crystal; symmetry; case; measured; functional; remark; average volume per atom [Å³ per atom]
hexagonal Al5C3N; P63mc; -; volume = 11.22 Å³/atom (diffraction); DFT-PBEsol; -; 11.3
tetragonal CSe2; P42/mnm; at p = 6 GPa; -; HSE06+D3; -; 21.7
Co9AgCu2; P-1; P-1 order with 67% unlike pairs; -; MACE-MPA-0 (machine-learned potential); -; 11.7
orthorhombic Rh2Sn3Pb; Fmm2; -; -; r²SCAN+rVV10; -; 20.1
Y2MnRu2; Immm; -; -; DFT-r2SCAN; -; 20.2
cubic perovskite SrFeO3; Pm-3m; -; -; MACE-MPA-0 (machine-learned potential); -; 12.1
TaRuCo2; P4/mmm; -1.2% uniaxial strain along [100]; -; PET-OMAD-S (machine-learned potential); -; 12.5
cubic MnCo7; Fm-3m; +0.5% biaxial strain parallel to (110); -; DFT-PBEsol; -; 10.6
rhombohedral SrMgSSe; R3m; -; -; MACE-MPA-0 (machine-learned potential); -; 24.3
rhombohedral Mg2AgO6I; R3; R3-ordered, unlike-pair fraction 62%; -; DFT-PBEsol; -; 12.0
trigonal Na2PbMnP2O8; P-3m1; -; -; SevenNet-l3i5 (machine-learned potential); -; 12.9
Hf2CS MAX phase; P63/mmc; -3% biaxial strain in the (0001) plane; -; DFT-PBEsol; -; 13.9
triclinic C14H4S12; P-1; at p = 4 GPa; C14H4S12 (P-1) at ambient pressure: volume = 15.67 Å³/atom (292 K, diffraction); r²SCAN+rVV10; -; 12.8
tetragonal La2Ir4GeSi3; P-4m2; -3.6% biaxial strain parallel to (001); -; DFT-PBEsol; -; 17.0
hexagonal BaAu3Ni2; P6/mmm; -; -; DFT-PBEsol; -; 18.5
monoclinic SbGa3Se4Te2; Cm; under uniaxial strain of +1.6% in the [100] direction; -; DFT-PBEsol; -; 28.5
orthorhombic PtCuAl; Imma; at p = 10 GPa; -; DFT-PBEsol; -; 12.6
rhombohedral Al5N3As2; R3m; -; -; DFT-PBEsol; -; 14.2
orthorhombic H4Hg2N2BrCl; Pmm2; +1.2% biaxial strain parallel to (001); -; DFT-HSE06; -; 16.6
Hg4SSe3; Pmm2; -; -; DFT-r2SCAN; -; 28.6
Ti3CrN2; Imma; -; -; DFT-r2SCAN; doubtful; 11.9
orthorhombic ordered Ba0.25Ca0.75O; Cmmm; -; -; MACE-MPA-0 (machine-learned potential); -; 16.1
orthorhombic HfZr2Ru4Ge2Si2; Immm; -; -; DFT-HSE06; -; 15.8
B2 NiTi; -; at p = 16 GPa; NiTi (P21/m) at ambient pressure: volume = 13.69 Å³/atom (diffraction); DFT-PBEsol; -; 12.1